DFT results

crystal  space group  case  measured  method  remark  result
2H-SiC  P63mc  neutral C vacancy, 36-atom cell  -  DFT (LDA)  -  max. atomic spin moment ms 0.017 μB
HfTiN2  P4/mmm  (110) surface, 6.6 Å film  -  DFT-PBEsol  -  workfunction 2.50 eV
K2PdH4  I4/mmm  -  -  PET-MAD-S 1.6 (machine-learned potential)  -  formation energy per atom -0.33 eV per atom
CuPt-ordered In2SbAs  R3m  -  -  DFT-PBE  -  average volume per atom 33.0 Å3/atom
tetragonal Pd2SrAs2(100) surface  P4/nmm, no. 129  6.7 Å thick film  -  WC  -  workfunction 3.85 eV
orthorhombic indium antimonide(010) surface  Pmmn, no. 59  15.2 Å thick film  -  optB86b-vdW  -  near-Fermi-level density of states (DOS, window half-width ≈ 0.2 eV) 0.551 states/eV per atom
orthorhombic MoW2NbSe8  Pmm2, no. 25  neutral antisite molybdenum on the tungsten sublattice (Mo_W) (site 1 of 2), 24 atoms/cell  -  DFT (LDA)  -  near-Fermi-level density of states (DOS, window half-width ≈ 0.4 eV) 0.265 states/eV per atom
Bi2As2Se3Te3  -  2D form  -  DFT-PBE  doubtful  ionization potential 5.59 eV
rhombohedral GST124  R3m, no. 160  2D form, 1 ML  -  r²SCAN+rVV10  -  cleavage energy Ecl 0.33 J m-2
WZ indium phosphide  -  substitutional lead impurity at the indium site (Pb_In), substitution level 1/18  -  DFT (LDA)  -  a 4.140 Å; c lattice constant 6.775 Å; mean dopant-site bond length (CN = 4) 2.654 Å; change in cell volume per atom 1.407 %
orthorhombic NiCo2Si6(100) surface  Immm, no. 71  3.8 Å thick film  -  DFT-PBEsol  -  surface energy 1.80 J m-2
trigonal Ta2ZrC3  P-3m1, no. 164  neutral antisite tantalum on the zirconium sublattice (Ta_Zr), pure-element reservoirs, 24-atom supercell  -  r²SCAN+rVV10  doubtful: it includes the strain energy of another functional's geometry  formation enthalpy 0.88 eV
trigonal tellurium(0001) surface  P3121, no. 152  17.9 Å thick film  Te (P3121): electron affinity 4.44 eV (298 K)  DFT-PBE  -  electron affinity χ 4.96 eV
AgI  F-43m  -  a = 6.495 Å (miersite, sphalerite type, 298 K, X-ray diffraction), density 5.67 g/cm³ (miersite, calculated from X-ray cell)  DFT-PBEsol  -  a 6.448 Å; ρ_calc 5.817 g/cm^3; mean nearest-neighbor separation 2.792 Å; avg. distance from Ag to its 4 NNs 2.792 Å
TiSSe  P-3m1  neutral Ti vacancy (next to 6 S), 24-atom cell, from the pure elements  -  PBE+D3(BJ)  -  formation enthalpy 7.34 eV
rhombohedral YLuO2F2  R3m, no. 160  substitutional sulfur impurity at the fluorine site (S_F) (next to 3 F, 1 Lu, 3 O and 3 Y), substitution level 1/8  -  DFT-PBEsol  -  a 3.699 Å; c lattice constant 21.29 Å; mean dopant-site bond length (CN = 10) 2.867 Å; change in cell volume per atom 11.37 %
orthorhombic Bi2Ca(001) surface  Cmcm, no. 63  6.8 Å thick film  -  AM05  -  surface energy 0.69 J m-2
Ba2Te3  I41md  (110) surface, 4.7 Å film  -  hybrid DFT (HSE06)  -  electron affinity χ 2.80 eV
tetragonal SnHfSrBaO6  I-4, no. 82  -  -  HSE06@PBE  -  theoretical VBM–CBM gap 5.89 eV
orthorhombic In2Sc4Y2CN7  Fdd2, no. 43  dopants on mutually distant sites  -  DFT (r2SCAN)  -  pair interaction energy (negative = attractive) -0.013 eV
rhombohedral MoSiC2(11-20) surface  R3m, no. 160  9.3 Å thick film  -  RPBE  -  near-Fermi-level density of states (DOS, window half-width ≈ 0.2 eV) 0.465 states/eV per atom
rhombohedral antimony trisulfide  R-3m, no. 166  2D form, 3-layer stack  -  DFT (r2SCAN)  -  electron affinity χ 5.06 eV
trigonal AlGa5N3P3  P3m1, no. 156  substitutional silicon impurity at the nitrogen site (Si_N) (next to 3 Al and 1 Ga), substitution level 1/9  -  DFT (r2SCAN)  -  theoretical energy gap between occupied and unoccupied states 0.000 eV
orthorhombic NaKTe  Pnma, no. 62  -  a = 8.521 Å (Guinier X-ray powder diffraction, on the paper's own axes)  DFT-PBE  -  a 8.643 Å; b-axis lattice constant 5.148 Å; c lattice constant 9.386 Å; ρ_calc 3.017 g/cm^3; mean nearest-neighbor separation 3.292 Å; separation of the closest pair of atoms 3.157 Å